Calculated properties

According to SG4, TaVNi8 [Pmmm] has a volume of 11.3 Å³/atom.
According to PET-OMat-S (machine-learned potential), hexagonal Ba3RhC3N3 [P63/m] (+0.8% uniaxial deformation along [11-20]) has a volume of 22.4 Å³/atom.
At the r²SCAN+D3(BJ) level, orthorhombic CH3Cl [Cmc21] shows a volume of 11.4 Å³/atom.
Experimentally, La2CuO4 (Cmce) has a volume of 13.58 Å³/atom (diffraction). At the PET-OMAD-S (machine-learned potential) level, orthorhombic La2CuO4 [Cmce] (remark: doubtful: it relaxed to a cell whose proportions differ from the given one's by over 8%) shows a volume of 13.9 Å³/atom.
At the PET-OMat-S (machine-learned potential) level, monoclinic ordered CsRbAgP0.5As0.5 [Pm] shows a volume of 35.8 Å³/atom.
At the DFT-LDA level, cubic LaNi4Ag [F-43m] shows a volume of 13.9 Å³/atom.
At the r2SCAN meta-GGA level, orthorhombic SnSi5 [Fmm2] shows a volume of 23.5 Å³/atom.
At the r2SCAN meta-GGA level, rhombohedral Zr3CrSe6 [R-3] shows a volume of 23.4 Å³/atom.
At the r²SCAN-L level, tetragonal YSc2GaC [P4/mmm] shows a volume of 19.4 Å³/atom.
According to DFT (PBEsol), B19 MoPt (-1.5% biaxial strain parallel to (001)) has a volume of 14.6 Å³/atom.
At the r2SCAN meta-GGA level, tetragonal ordered CaHf0.5Ti0.5O3 [I4/m] (external pressure of 6 GPa) shows a volume of 11.7 Å³/atom.
Measurements on TaPd3 (I4/mmm) at ambient pressure find a volume of 15.01 Å³/atom (diffraction). At the DFT (PBEsol) level, TiAl3-type TaPd3 (external pressure of 20 GPa) shows a volume of 13.9 Å³/atom.
According to EAM (force field), tetragonal Mg3WNi12 [P4/mmm] (remark: doubtful: it relaxed to a cell whose proportions differ from the given one's by over 8%) has a volume of 14.0 Å³/atom.
According to HSE06 hybrid DFT, tetragonal TiCu2Zn [P4/mmm] has a volume of 13.7 Å³/atom.
At the HSE06+D3 level, monoclinic C2H12Ga2N2 [P21/c] (external pressure of 1.5 GPa) shows a volume of 8.6 Å³/atom.
At the SevenNet-0 (machine-learned potential) level, orthorhombic HfNb6C2N5 [Imm2] shows a volume of 11.3 Å³/atom.
When C30H12O4 (P-1) at ambient pressure is measured, the volume is 9.88 Å³/atom (298 K, diffraction). According to r²SCAN+rVV10, triclinic C30H12O4 [P-1] (external pressure of 6 GPa) has a volume of 7.8 Å³/atom.
According to DFT (PBEsol), orthorhombic Cs2Li2ZrSe4 [C222] has a volume of 30.9 Å³/atom.
According to PET-MAD-S 1.6+D3(BJ) (machine-learned potential), trigonal GeC [P3m1] has a volume of 11.8 Å³/atom.
At the PET-MAD-S 1.6 (machine-learned potential) level, monoclinic ordered YCuSe0.75S0.25Te [Pm] shows a volume of 26.3 Å³/atom.
At the GFN1-xTB (tight binding) level, orthorhombic Nb15Mo [Cmmm] shows a volume of 18.8 Å³/atom.
At the vdW-DF3-opt2 level, Sr2RhNiSi2 [P-4m2] shows a volume of 22.9 Å³/atom.
At the r2SCAN meta-GGA level, tetragonal Pd2AuGa [P42/mmc] shows a volume of 15.5 Å³/atom.
According to MACE-MPA-0 (machine-learned potential), trigonal VTi2Si2C5 [P3m1] (+1.5% biaxial strain parallel to (11-20)) has a volume of 12.0 Å³/atom.